compound	space group	case	method	result	measured
lime (CaO)	-	based on the r2SCAN crystal structure	G0W0 from r²SCAN	calculated band gap 6.45 eV	band gap = 7.0 eV
orthorhombic InVO4	#63	-	r2SCAN	volume 13.6 Å³ per atom	volume = 13.53 Å³/atom (diffraction)